Compound, Symmetry, Case, Theory, Remark, Result, expt.
ordered Sn0.125Ge0.875, #215, lattice fixed to that of SnSi7, DFT-LDA, -, VRH shear modulus G 53.53 GPa; Young's modulus (Voigt–Reuss–Hill average) 137.1 GPa; C11 155.1 GPa; C12 78.59 GPa; C44 67.07 GPa; ν_VRH 0.281, -
vacancy-ordered double perovskite K2TiCl6, -, -, MS2, doubtful, electron effective mass 2.35 m0, -
TiNb7N8, P2/m, -, DFT (PBEsol), -, density of electronic states g(E) within roughly 0.4 eV on either side of the Fermi level 0.425 states/eV per atom, -
Fe3O4, Fd-3m, +0.8% biaxial strain in the (110) plane, DFT (PBEsol), not the ground state, cell volume per atom 9.4 Å³/atom, "unstrained Fe3O4 (Fd-3m): volume = 10.57 Å³/atom (293 K, diffraction)"
Sn2GeSiO8, #65, "(001) in-plane biaxial strain of +4.5%, no out-of-plane cell relaxation", hybrid DFT (HSE06), -, calculated E_g^dir 2.021 eV, -
TiMoS2Se2, #156, -, DFT-LDA, doubtful, density of electronic states g(E) within roughly 0.2 eV on either side of the Fermi level 0.231 states/eV per atom, -
Al3Sb2As, #156, -, r2SCAN+D3(BJ), -, electron effective mass 0.14 m0, -
NbAs, #194, -, RPBE, -, density of electronic states g(E) within roughly 0.2 eV on either side of the Fermi level 0.597 states/eV per atom, -
Ba4Bi3, I-43d, -, PW91, doubtful, density of electronic states g(E) within roughly 0.4 eV on either side of the Fermi level 0.609 states/eV per atom, -
L21 Ru2FeSn, -, -, PET-OMat-S (machine-learned potential), -, bulk modulus B 199 GPa, -
TiSi2-type RuAl2, -, "uniaxial strain ∥ [100]: +2%, transverse dimensions constant", PET-MAD-S 1.6 (machine-learned potential), -, strain energy E_s 5.473 meV per atom; axial stress under uniaxial loading (tensile positive) 6.246 GPa, -
CdZnGa4O8, F-43m, -, DFT (PBEsol), -, electron effective mass 0.21 m0, -